When ZrWSe4 (P2/m) is calculated with HSE (remark: doubtful: it includes the strain energy of another functional's geometry), the enthalpy of formation is -0.82 eV atom⁻¹.

We ran HSE on PbZrO3 (Amm2) (-0.75% uniaxial strain along [001]) and found that its a-axis lattice constant is 4.135 Å, its cell length b is 5.889 Å, its cell parameter along the c axis is 5.969 Å, its ρ is 7.916 g/cm³, its mean NN distance is 2.091 Å and its minimum first-shell distance around Zr is 2.012 Å. In experiments on PbZrO3 (Amm2), a = 4.134, b = 5.89, c = 5.897 Å (diffraction, on the paper's own axes). In experiments on unstrained PbZrO3 (Pbam), the density is 8.3 g/cm³.